Simulation summary

formula	space group	case	method	remark	result	experiment
NiPt	R-3m	-	DFT-PBEsol	-	mean density of states in a window of roughly ±0.2 eV centred on E<sub>F</sub> 1.460 states/eV per atom; average v<sub>F</sub> 3.371 10⁵ m/s; degree of spin polarisation around E<sub>F</sub> -63.81 %; maximum site-projected spin moment 0.804 μB	Ni0.5Pt0.5 (alloy, Fm-3m): ordered moment 0.28 μB (for Ni, magnetic diffuse neutron scattering)
Sc7InN8	P2/m	-	PET-OMat-S (machine-learned potential)	-	atomic volume 11.7 Å³/atom	-
4H-SiC	-	(11-20) plane strained biaxially by -0.8%	PET-OMAD-S (machine-learned potential)	-	strain energy E<sub>s</sub> 2.224 meV atom⁻¹; average of the two in-plane principal stresses (tension taken as positive) -4.335 GPa	-
Hf3ZrO8	C2/m	-	DFT (LDA)	-	smallest first-neighbour distance of oxygen 2.064 Å; largest O–ligand distance in the first coordination shell 2.075 Å	-
SnIn<sub>2</sub>CuAu<sub>4</sub>	Pmm2	-	DFT (r2SCAN)	-	atomic volume 20.0 Å³/atom	-
Hf<sub>2</sub>SrBaO<sub>6</sub>	P4/mmm	uniaxial [001] strain of +2.4%, laterally clamped	DFT-PBEsol	-	strain energy E<sub>s</sub> 7.978 meV atom⁻¹; uniaxial normal stress (compression negative) 7.571 GPa	-
SnRuPb<sub>2</sub>O<sub>6</sub>	P4/mmm	-	rSCAN	doubtful: it includes the strain energy of another functional's geometry	ΔH<sub>f</sub> -1.34 eV per atom	-
tetragonal WSi<sub>2</sub>	I4/mmm	-	optB88-vdW	-	atomic volume 13.8 Å³/atom	volume 13.48 Å³/atom (diffraction)